formula & symmetry & case & functional & mean atomic volume [Å3/atom] & experiment \\
\hline
HgN2 & C2/m, No. 12 & - & r²SCAN & 26.2 & - \\
Al3GaMn4 & Pmmm, No. 47 & ferromagnetic (100) planes stacked antiferromagnetically & r²SCAN & 13.9 & - \\
Mg4Sn2STe5 & P3m1 & - & LDA & 26.2 & - \\
GaCu2AuMg4 & R-3m, No. 166 & - & SOGGA & 16.3 & - \\
VZn3 & P63/mmc & - & SevenNet-0 (machine-learned potential) & 14.2 & VZn3 (Pm-3m): volume 14.24 Å³/atom (diffraction) \\
HfLiScSe4 & Imma, No. 74 & - & PBEsol & 23.5 & - \\
stannite Cu2HgGeS4 & I-42m & -2% biaxial strain in the (100) plane & r²SCAN+D3(BJ)-ATM+SOC & 19.3 & unstrained Cu2HgGeS4 (I-42m): volume 19.84 Å³/atom (diffraction) \\
NbPtSe2Te2 & P-3m1 & - & r²SCAN+rVV10 & 24.4 & - \\
TlMoOF2 & Imma, No. 74 & C2/m site ordering & PBEsol & 14.3 & - \\
BiAg3Se4 & Pmn21, No. 31 & - & PET-OMat-S (machine-learned potential) & 29.2 & - \\
P3Cl14Br & I4/m, No. 87 & uniaxially strained by -1% along [110] & HSE06 & 28.4 & - \\
4H hexagonal elemental silver & - & - & MACE-MPA-0 (machine-learned potential) & 18.0 & volume 18.04 Å³/atom (diffraction) \\
SnAuNi4 & C2/m, No. 12 & - & PBEsol & 12.9 & - \\
Zn5Cd3S6Te2 & P3m1, No. 156 & (0001) biaxial strain, ε = -1.6% & Stillinger-Weber (force field) & 23.4 & - \\
In3GaAl2As6 & Cm & - & r²SCAN & 25.5 & - \\
C5H4N2O3S2 & P-1, No. 2 & - & rVV10 & 10.9 & volume 11.38 Å³/atom (293 K, diffraction) \\
strontium yttrium tantalate (Sr2YTaO6) & P21/c, No. 14 & at 12 gigapascals & PBEsol & 13.0 & Sr2YTaO6 (P21/c) at ambient pressure: volume 14.04 Å³/atom (293 K, diffraction) \\
θ-Ni2Si & P63/mmc & - & r²SCAN & 10.7 & volume 10.51 Å³/atom (diffraction) \\
ZnSc3N & Cmcm, No. 63 & - & MACE-MPA-0 (machine-learned potential) & 17.2 & - \\
Hf6NiGa2 & P-62m & -1.5% uniaxial strain along [0001] & r²SCAN & 18.9 & - \\
TeS & P1 & - & TM & 27.9 & - \\
Mg4Mo2N & I4/mmm & - & PBEsol & 17.2 & - \\
AlBAs2 & R3m, No. 160 & - & PBEsol & 18.1 & - \\
RhAgP2O8 & C2/m & +3% biaxial strain in the (001) plane & r²SCAN & 12.4 & - \\